Computed values

## Na1 Nb1 O4 Rb2 [I-42m]
sX-LDA results
calculated smallest valence-to-conduction band gap at the same k-point: 4.758 eV

## N2 O2 Pt1 [R-3m], +4.5% equibiaxial strain in (0001)
PBEsol0 results
calculated smallest valence-to-conduction band gap at the same k-point: 4.126 eV

## tellurium dioxide (TeO₂) [Ima2]
DFT-PBEsol results
calculated smallest valence-to-conduction band gap at the same k-point: 2.700 eV
lab value: TeO2 (alpha-TeO2 (paratellurite), P41212): smallest direct gap = 3.79 eV (powder, diffuse reflectance spectroscopy)

## Be1 Hg2 S5 Zn2 [R3m]
DSH results
calculated smallest valence-to-conduction band gap at the same k-point: 2.088 eV

## Cl6 Rb2 S1 [Fm-3m], under uniaxial strain of +1% in the [111] direction, other dimensions fixed
DFT-HSE06 results
calculated smallest valence-to-conduction band gap at the same k-point: 3.095 eV

## As1 B1 Ga1 N1 [P-6m2], -2% equibiaxial strain in (0001)
rev-vdW-DF2 results
remark: doubtful: the gap is so narrow that the bands may be crossed or inverted
calculated smallest valence-to-conduction band gap at the same k-point: 0.292 eV

## ordered Cd₀.₂₅Zn₀.₅Hg₀.₂₅Se₀.₂₅Te₀.₇₅ [Cm]
sX-LDA results
calculated smallest valence-to-conduction band gap at the same k-point: 0.920 eV

## Mg1 S3 Se3 Zn5 [P3m1]
DD-RSH-CAM results
calculated smallest valence-to-conduction band gap at the same k-point: 3.420 eV